Calculated properties

HfZrV2S8 (space group P1) by mBJ → largest local magnetic moment (spin contribution) 1.050 Bohr magnetons
Sc2PtZn (space group Fm-3m), (1 1 0)-oriented surface, 6.9 Å slab by DFT (LDA) → electronic DOS in a window of about ±0.2 eV centered on the Fermi energy 0.892 states/eV per atom
GeSb2Se4 (space group R3m) by vdW-DF2 → volume 31.0 Å³ per atom
CaLaCu4Ge4 (space group C2/m), (0 1 0)-oriented surface, 4.2 Å slab by DFT (PBE) → WF 4.00 eV
Ge5SiP6 (space group Cm) by PBE+D3(BJ) → volume 19.6 Å³ per atom
TaNb2N3 (space group P-6m2), W-on-Ta substitution, 1/4 substitution by DFT (PBEsol) → electronic DOS in a window of about ±0.4 eV centered on the Fermi energy 0.097 states/eV per atom
CdZn5O6 (space group P3m1), S-on-O substitution (site 4 of 6), 1/24 substitution by DFT (PBE) → energy of substitution 1.92 eV
rutile TiO2, (1 1 0)-oriented surface, 13.0 Å slab by DFT (PBE) → valence band maximum below the vacuum level 7.32 eV; vs measured: ionisation energy 7.67 eV (single crystal, (110) face, UPS work function plus XPS valence-band edge)
AgAu2In (space group F222) by DFT (LDA) → electronic DOS in a window of about ±0.4 eV centered on the Fermi energy 0.276 states/eV per atom
Tl3AsSe2S (space group Cm), (0 1 0)-oriented surface, 14.4 Å slab by DFT (r2SCAN) → valence band maximum below the vacuum level 4.78 eV
W3Ge2Si4 (space group C2/m), (0 1 0)-oriented surface, 9.2 Å slab by PET-MAD-S 1.6 (machine-learned potential) → specific surface energy 1.96 J/m2
Ge3Si5 (space group R3m), neutral interstitial Ge, supercell of 32 atoms by DFT (PBE) → calculated electronic gap between occupied and empty levels 0.000 eV
Th4AsP3Te4 (space group I-42m) by DFT (r2SCAN) → ρ 8.259 g cm⁻³, mean distance to the closest neighbouring atom 3.049 angstrom, a-axis length 6.073 angstrom, c-axis lattice parameter 17.51 angstrom, average nearest-neighbor distance around As (CN = 8) 3.013 angstrom, average nearest-neighbor distance around P (CN = 8) 2.992 angstrom
rock-salt NaBr, (1 1 0)-oriented surface, 12.5 Å slab by HSE06@PBE → calculated energy gap 4.80 eV; vs measured: bulk NaBr (rock-salt, Fm-3m): band gap 7.5 eV (approximate)
SiGe (space group P1), neutral Ge-site vacancy (next to 1 Ge and 3 Si), supercell size: 36 atoms, chemical potential limit: Ge-rich by PET-OMat-S (machine-learned potential) → formation energy 3.31 eV
Na2CdCl4 (space group Pbam), neutral Na-site vacancy, relative to the pure elements, supercell of 28 atoms by MACE-MPA-0+D3(BJ) (machine-learned potential) → formation energy 4.00 eV